A neutral Nb interstitial in Y2Nb2C3 (P-1) (35-atom cell) was studied in r2SCAN+D3(BJ), where its DOS near E_F (about ±0.4 eV) equals 0.429 states/eV per atom.

A Ga-for-Ge substitution (site 3 of 5) in triclinic SnGe5S3Te3 (No. 1) (substituted fraction x = 1/10) was studied in SOGGA, where its theoretical HOMO-LUMO gap equals 0.000 eV.

Within TASK, the orthorhombic Ti2Cu3Al (0 1 0) surface (No. 65) (thickness t = 6.3 Å) is found to have a total magnetic moment per atom of 0.4 Bohr magnetons per atom.

In the lab, Rh2Si (Pnma) shows a = 5.41, b = 3.93, c = 7.38 Å (X-ray diffraction, on the paper's own axes) and a density of 9.9 g/cm³ (α-Co2Si type). Within r2SCAN, Rh2Si (Pnma) is found to have an a of 5.453 Å, a lattice parameter b of 3.922 Å, a c of 7.368 Å, a mass density of 9.859 g/cm^3, an average distance from each atom to its closest neighbor of 2.418 Å and a minimum interatomic distance of 2.390 Å.

A Ge-for-Ga substitution in monoclinic AuGaS2 (No. 9) (substituted fraction x = 1/8) was studied in PBEsol, where its theoretical HOMO-LUMO gap equals 0.000 eV.

Within HSE12s+SOC, a Ge-for-C substitution (site 3 of 3) in monoclinic Zr8C4O3 (No. 12) (substituted fraction x = 1/8) is found to have a DOS near E_F (about ±0.4 eV) of 0.294 states/eV per atom.

The neutral Ni vacancy (next to 4 In and 8 Ni) in tetragonal Ni6InSn (No. 123) (32-atom host supercell) was studied in PBEsol, where its DOS near E_F (about ±0.4 eV) equals 1.130 states/eV per atom, its near-E_F spin polarization equals -10.60 % and its largest on-site spin moment equals 0.183 Bohr magnetons.

the hexagonal TiAg2 (10-11) surface (No. 191) (thickness t = 11.1 Å) was studied in r2SCAN, where its average distance from each atom to its closest neighbor equals 2.642 Å, its z_max − z_min of the slab's atomic positions equals 9.615 Å and its minimum interatomic distance equals 2.472 Å.

Within LDA, the neutral S vacancy (5-fold site) in orthorhombic CsPS3 (No. 71) (40-atom host supercell) is found to have a theoretical maximum gap around the Fermi energy of 1.679 eV and a theoretical HOMO-LUMO gap of 1.679 eV.

Within PBEsol, a Fe-for-Co substitution in orthorhombic NbRuCoAg (No. 47) (substituted fraction x = 1/8) is found to have a DOS near E_F (about ±0.4 eV) of 0.711 states/eV per atom, a near-E_F spin polarization of -44.85 %, a net spin magnetic moment per cell of 6.953 Bohr magnetons and a largest on-site spin moment of 2.014 Bohr magnetons.

Within HSE06, the rhombohedral Mo2Ru4CuAl (11-20) surface (No. 166) (thickness t = 8.5 Å) is found to have a work function φ of 4.8 eV.

Ge substituting for In in La3InO (R-3m) (1 in 7) was studied in PBEsol, where its substitution energy E_sub equals -0.1 eV.

Within PET-OMAD-S (machine-learned potential), the neutral Ti vacancy (next to 2 C and 4 N) in orthorhombic HfTi3C2N2 (No. 47) (relative to the pure elements, supercell of 32 atoms) is found to have a defect formation enthalpy ΔH_f of 5.4 eV.

Within HSE06, the monoclinic La2I5 (0 0 1) surface (No. 11) (thickness t = 14.7 Å) (remark: doubtful: this k-mesh is coarse for a metal) is found to have a work function φ of 4.0 eV.

Within HSE06, monoclinic In2Ga5PAs6 (No. 8) is found to have a theoretical maximum gap around the Fermi energy of 0.747 eV and a theoretical HOMO-LUMO gap of 0.747 eV.

the tetragonal Cu3SbTe4 (1 0 0) surface (No. 121) (thickness t = 12.1 Å) was studied in PBEsol, where its specific surface energy equals 0.5 J m⁻².

the orthorhombic Ag2ClBr (1 0 0) surface (No. 42) (thickness t = 5.6 Å) was studied in mTASK, where its CBM depth below vacuum equals 2.4 eV.

Measurements on USb2 (P4/nmm) find an ordered moment of 1.9 μB (ZrSiS type, for U). tetragonal USb2 (uranium diantimonide) (No. 129) was studied in MS0, where its DOS near E_F (about ±0.4 eV) equals 2.062 states/eV per atom and its largest on-site spin moment equals 1.947 Bohr magnetons.

Within vdW-DF-cx, the (101) surface of Sc3Ir2Ni (P4/mmm) (6.0 Å film) is found to have a specific surface energy of 2.5 J m⁻².

the trigonal ScAg2InO4 (10-10) surface (No. 164) (thickness t = 8.4 Å) was studied in HSE12s, where its theoretical E_g (direct) equals 2.940 eV.

Within HSE06, the orthorhombic RuRhPtAl3 (0 1 0) surface (No. 38) (thickness t = 4.2 Å) is found to have a work function φ of 4.9 eV.

Within HSE06+D3(BJ), monoclinic Hf2Ti2Se7Te (No. 6) (remark: doubtful: it includes the strain energy of another functional's geometry) is found to have a heat of formation of -1.3 eV/atom.

Within HSE06, orthorhombic Cd3STe2 (No. 44) is found to have a theoretical band gap of 1.4 eV.

A Pb-for-Ga substitution in NaCl-type gallium(II) telluride (substituted fraction x = 1/27) was studied in r2SCAN-L (remark: doubtful), where its DOS near E_F (about ±0.4 eV) equals 0.485 states/eV per atom.